Crystal, Space group, experimental value, Theory, Result
ScCrS3, "R3c, #161", -, r2SCAN+rVV10, net magnetic moment μ 0.60 μ_B/atom
As2O3Te2Cl8, P-3, -, r2SCAN+rVV10, net magnetic moment μ 0.00 μ_B/atom
Zn2Al3Sb3Se2, "R3m, #160", -, "a calculation of effective masses (r2SCAN on HSE06's structure, without spin-orbit coupling)", hole effective mass in the lightest direction 0.41 mₑ; VB1–VB2 splitting at the VBM 0.00 eV; minimum CB to CB+1 separation ΔE_min around the CBM 0.60 eV; closest approach in energy of the top valence band to the next lower band around the VBM 0.00 eV; average effective mass of the heavier carrier (r2SCAN) 0.62 mₑ
ω-Zr, -, Zr (Im-3m): volume 23.72 Å³/atom (diffraction), r2SCAN, V/N 23.1 Å³/atom